Compound & Symmetry & System & Functional & Average volume per atom [Å3/atom] & experiment \\
\hline
NiPtCu₆ & Fm-3m & - & EAM (force field) & 11.6 & - \\
Sc4GaAl2N7 & R3m & - & DFT-PBE & 10.4 & - \\
cubic K₂SiF₆ & - & -0.8% strain applied along the [001] axis & PBE+D3 & 14.9 & unstrained K2SiF6 (Fm-3m): volume 14.47 Å³/atom (diffraction) \\
Li₂MnFeO₄ & P2 & +1.5% strain applied along the [010] axis & PET-OMat-S (machine-learned potential) & 9.5 & - \\
HfZn₃ & Pm-3m & - & PET-OMAD-S (machine-learned potential) & 15.8 & - \\
LaYNi₂Se₆ & P4/mmm & - & DFT-PBE & 21.5 & - \\
KH & Fm-3m & - & PBE+D3(BJ) & 21.8 & volume 23.15 Å³/atom (diffraction) \\
Cd₂ZnSeTe₂ & P3m1 & +1.6% isotropic strain within the (10-10) plane & DFT-PBEsol & 30.5 & - \\
GeO₂ & C2/c & - & DFT-PBE & 16.6 & GeO2 (P42/mnm): volume 9.23 Å³/atom (diffraction) \\
MnFeCoNi₅ & Pmm2 & +1% isotropic strain within the (001) plane & MEAM (force field) & 11.4 & - \\
ordered Ge₀.₅Si₀.₅O₂ & Ima2 & - & PET-OMat-S (machine-learned potential) & 20.9 & - \\
K₂WO₄ & C2/m & +1.6% isotropic strain within the (001) plane & PET-OMAD-S (machine-learned potential) & 18.6 & unstrained K2WO4 (C2/m): volume 18.36 Å³/atom (diffraction) \\
ordered Mg₀.₅Zn₀.₅O & R-3m & -1.5% isotropic strain within the (0001) plane & rev-vdW-DF2 & 9.7 & - \\
Sn₂HfRuO₆ & P4/mmm & - & SevenNet-l3i5 (machine-learned potential) & 13.4 & - \\
Ga3AsSb2 & Imm2 & - & PET-MAD-S 1.6 (machine-learned potential) & 26.7 & - \\
Ga4PAs2Sb & Amm2 & -2% uniaxial strain along [010] & DFT-PBE & 24.3 & - \\
Li₂FeCuO₄ & I-4m2 & - & PET-OMat-S (machine-learned potential) & 8.9 & - \\
WN & P6₃/mmc & -4.5% isotropic strain within the (0001) plane & DFT-PBEsol & 9.3 & unstrained WN (P-6m2): volume 10.23 Å³/atom (diffraction) \\
ZnSiP2 & P4/mmm & - & DFT-PBEsol & 14.5 & - \\
InGa3Te4 & P3m1 & +3% biaxial strain in the (0001) plane & PBE+D3(BJ) & 32.1 & - \\
Mg₂ZnO₃ & P-3m1 & -1.2% isotropic strain within the (0001) plane & rigid-ion Morse (force field) & 9.2 & - \\
LaSc₃N₄ & Cmmm & - & PET-OMAD-S (machine-learned potential) & 12.9 & - \\
PtAu & P-6m2 & -0.5% strain applied along the [0001] axis & DFT-r2SCAN & 16.4 & - \\
AlBNP & P-6m2 & -0.8% biaxial strain in the (0001) plane & PET-OMat-S+D3(BJ) (machine-learned potential) & 14.0 & - \\
CuNi2O3 & P-3m1 & - & CHGNet 0.3.0 (machine-learned potential) & 9.5 & - \\
Bi2ScAlO6 & P4/mmm & - & DFT-PBE & 12.3 & - \\
LiDy₃Cr₂Co & Cmcm & - & DFT-PBE & 21.6 & - \\
SnGe & F-43m & - & DFT-PBEsol & 28.6 & - \\
CuAu-ordered In₀.₅Ga₀.₅Sb & - & - & DFT-PBE & 33.2 & - \\
Cu₂CdSnO₄ & C2/m & +0.75% isotropic strain within the (001) plane & MACE-MPA-0 (machine-learned potential) & 14.9 & - \\
Ni4SeTe3 & P-6m2 & - & MACE-MPA-0 (machine-learned potential) & 18.0 & - \\
MgZnSe2 & P3m1 & P3m1 order with 38% unlike pairs & DFT-PBEsol & 24.8 & - \\